Simulation summary

Pb2GeSn (P3m1) by GGA-PBEsol -> density of states within about 0.4 eV of the Fermi energy 0.295 states/eV per atom
Nb2Mo2W2IrPt (P1), superlattice with 4/4 periodicity by r²SCAN -> density of states within about 0.4 eV of the Fermi energy 0.936 states/eV per atom
ordered Cd0.5Zn0.5Se0.5S0.5 (Pmm2), superlattice with 1/1 periodicity by r²SCAN -> computed band gap Eg 1.38 eV [measured: Cd0.5Zn0.5Se0.5S0.5 (wurtzite, P63mc): band gap = 2.45 eV (film, 300 K, optical transmission)]
ordered Cd0.5Hg0.5S0.5Se0.5 (R3m) by GGA-PBE -> volume 28.4 Å3/atom
MoSTe, nanosheet, bilayer, 0° twist, Te atop S by PBE+D3(BJ) (remark: doubtful) -> E_vac − E_CBM 5.90 eV
ordered Sn0.5Ge0.5SSe0.75Te0.25 (P3m1), superlattice with 2/2 periodicity by LDA -> density of states within about 0.4 eV of the Fermi energy 0.289 states/eV per atom
GeBi2SeTe3, nanosheet, bilayer, 0° twist, Te atop Se by GGA-PBEsol (remark: doubtful) -> vacuum work function 4.19 eV
Ge2SbScSe5, sheet, two layers, parallel, Se over Se by rev-vdW-DF2 -> a-axis length 3.965 Å, nearest-neighbor distance averaged over all atoms 2.759 Å, thickness between the outermost atoms 29.83 Å, centre-to-centre interlayer spacing 16.71 Å
TiSe2, sheet by r2SCAN+D3(BJ) -> a-axis length 3.539 Å, nearest-neighbor distance averaged over all atoms 2.550 Å, thickness between the outermost atoms 3.053 Å
ordered ZnSe0.5Te0.25S0.25 (Pm), superlattice with 2/2 periodicity by optB88-vdW -> volume 24.7 Å3/atom
Bi2S3, nanosheet, two stacked monolayers, same orientation, sulfur above deeper-lying sulfur by HSE06@PBE -> E_vac − E_VBM 6.39 eV
ordered Cd0.25Hg0.25Zn0.5Se0.5Te0.5 (Pmm2), superlattice with 1/1 periodicity by RPBE -> electron band mass 0.05 m0